First-principles data

Within DFT (PBE), Sc3AlN4 in I4/mmm ((001) biaxial strain, ε = +1%) is found to have an orientationally averaged effective hole mass (harmonic average) of 0.342 m₀.

Within DFT (r2SCAN), KO3Br in R3m (+2.4% biaxial strain in the (0001) plane) is found to have an atomic volume of 17.1 A^3/atom. Measurements on unstrained KO3Br (R3m) find a volume of 16.95 Å³/atom (diffraction).

Within DFT (PBEsol), VNb3N4 in P-6m2 (remark: doubtful) is found to have an intrinsic resistivity at 300 K of 32.3 micro-ohm cm.

B19 MoPt ((010) biaxial strain, ε = +0.75%) was studied in DFT (LDA), where its atomic volume equals 14.7 A^3/atom.